First-principles data

Formula & Space group & measured & Theory & Isotropic shear modulus [GPa] & Isotropic Young's modulus [GPa] & Isotropic Poisson's ratio & Elastic constant C11 [GPa] & Elastic constant C12 [GPa] & Elastic constant C13 [GPa] \\
\hline
filled skutterudite LaFe4Sb12 & - & shear modulus = 57 GPa (skutterudite, 298 K, 99% dense), Young's modulus = 141 GPa (ultrasound and nanoindentation), Poisson's ratio = 0.23 (skutterudite, 298 K, 99% dense) & rev-vdW-DF2 & 58.2 & 144 & 0.234 & 197 & 36.7 & 36.7 \\
D03 Fe3Si & - & shear modulus = 88 GPa (experimental value quoted from Rausch and Kayser), Young's modulus = 203.07 GPa, C11 = 232 GPa (single crystal, 293 K, ultrasonic), C12 = 156 GPa (single crystal, 293 K, ultrasonic) & vdW-DF2 & 75.7 & 200 & 0.322 & 241 & 160 & 160 \\
orthorhombic CaZrO3 & - & Young's modulus = 180 GPa (ceramic) & B3LYP & 93.0 & 233 & 0.254 & 301 & 87.5 & 110 \\
monoclinic MgWO4 & - & - & AM05 & 62.3 & 162 & 0.303 & 212 & 92.7 & 94.8 \\
monoclinic ZrO2 & - & shear modulus = 96.5 GPa (monoclinic), Young's modulus = 250 GPa (monoclinic), Poisson's ratio = 0.3 (monoclinic, ceramic) & PBE+D3 & 86.9 & 223 & 0.284 & 296 & 164 & 77.8 \\
δ′-LiAl3 & Pm-3m & - & r2SCAN+D4 & 51.6 & 125 & 0.210 & 150 & 32.8 & 32.8 \\
Nb2CAs MAX phase & P63/mmc & - & revPBE & 118 & 295 & 0.253 & 321 & 107 & 153 \\
CsCl-type TiCo & - & shear modulus = 54 GPa, Young's modulus = 143 GPa, C11 = 203 GPa (rectangular parallelepiped resonance), C12 = 129 GPa (rectangular parallelepiped resonance) & HSE06+D3 & 116 & 283 & 0.221 & 303 & 102 & 102 \\
cubic SrF2 & - & shear modulus = 35 GPa (cubic, polycrystal, 293 K), Young's modulus = 89 GPa, Poisson's ratio = 0.288 (260 K, Hill average of single-crystal elastic constants), C11 = 125 GPa (single crystal, 298 K, adiabatic), C12 = 43.05 GPa (fluorite, single crystal, 300 K, ultrasonic) & MS2 & 36.6 & 94.3 & 0.290 & 129 & 48.0 & 48.0 \\
ScAlO3 perovskite & Pnma & shear modulus = 140 GPa (perovskite, isotropic aggregate value) & r2SCAN+D4 & 135 & 338 & 0.258 & 467 & 161 & 143 \\
rock-salt ZrN & Fm-3m & shear modulus = 160 GPa, Young's modulus = 510 GPa (fcc), Poisson's ratio = 0.25, C11 = 471 GPa (rock salt), C12 = 88 GPa (295 K, neutron scattering) & revPBE+D3 & 161 & 402 & 0.250 & 598 & 102 & 102 \\
B1 LaTe & - & - & AM05 & 22.9 & 61.0 & 0.331 & 156 & 12.4 & 12.4 \\